{"formula": "CuSnF6", "sg": "P-1", "case": "under uniaxial strain of -4.5% in the [010] direction, other dimensions fixed", "xc": "HSE06 hybrid DFT", "softest optical mode frequency at q = 0 (negative if unstable) [cm⁻¹]": 95.38}
{"formula": "AuAlSe2", "sg": "P42/m", "xc": "vdW-DF2", "mh* (harmonic average over directions) [m_e]": 0.915, "G_VRH [GPa]": 5.94, "Young's modulus (Voigt–Reuss–Hill average) [GPa]": 15.01, "stiffness matrix element C11 [GPa]": 14.69, "stiffness matrix element C12 [GPa]": 2.65}
{"formula": "CuAl2-type In2Cu", "sg": "I4/mcm", "case": "+4.5% shear strain between [001] and [100]", "xc": "DFT (PBEsol)", "mean density of states in a window of roughly ±0.2 eV centred on EF [states/eV per atom]": 0.362, "ΔE vs. the undeformed cell [meV atom⁻¹]": 2.859, "shear component of the stress tensor [GPa]": 1.203}
{"formula": "epsilon-indium(II) selenide", "case": "under 4 GPa pressure", "xc": "rev-vdW-DF2", "remark": "without LO-TO splitting", "highest-frequency Γ mode without LO–TO splitting [cm⁻¹]": 237, "experimental value": "InSe (P-6m2) at ambient pressure: highest zone-centre phonon 226 cm⁻¹ (Raman scattering)"}